First-principles data

With GGA-PBEsol, we obtain for Zn8Ga15WO32 [R-3m] an average volume per atom of 10 Å³ per atom.

With r²SCAN, we obtain for AlCaLiF6 (LiCAF) an average volume per atom of 12 Å³ per atom. When AlCaLiF6 (P-31c) is measured, the volume is 11.63 Å³/atom (diffraction).

With r2SCAN+U, we obtain for Mn2Fe3W(PO4)6 [R3] an average volume per atom of 12 Å³ per atom.

With r2SCAN+rVV10, we obtain for Bi2Cs3Br9 perovskite an average volume per atom of 38 Å³ per atom. As measured, it has a volume of 38.79 Å³/atom (diffraction).

Calculations on In3CuSb2Te2 [P-4m2] with HSE yield an average volume per atom of 33 Å³ per atom.

With r2SCAN+rVV10, we obtain for Sr3MoO6 [R-3] an average volume per atom of 15 Å³ per atom.

Calculations on Sn8MnZn7Cu16S32 [I-4] with r²SCAN yield an average volume per atom of 20 Å³ per atom.

Calculations on Ti3Cu [P4/mmm] with r²SCAN yield an average volume per atom of 16 Å³ per atom. As measured, it has a volume of 15.53 Å³/atom (diffraction).

With r²SCAN, we obtain for Cr5Si [Cmmm] an average volume per atom of 12 Å³ per atom.

Calculations on RbAuTe [Pmma] with r²SCAN yield an average volume per atom of 37 Å³ per atom. When it is measured, the volume is 36.20 Å³/atom (diffraction).

Calculations on Nb [Pm-3n] with r²SCAN yield an average volume per atom of 18 Å³ per atom. As measured, Nb (Im-3m) has a volume of 17.98 Å³/atom (diffraction).

Calculations on calcite-type InBO3 with HSE yield an average volume per atom of 10 Å³ per atom. When it is measured, the volume is 10.36 Å³/atom (296 K, diffraction).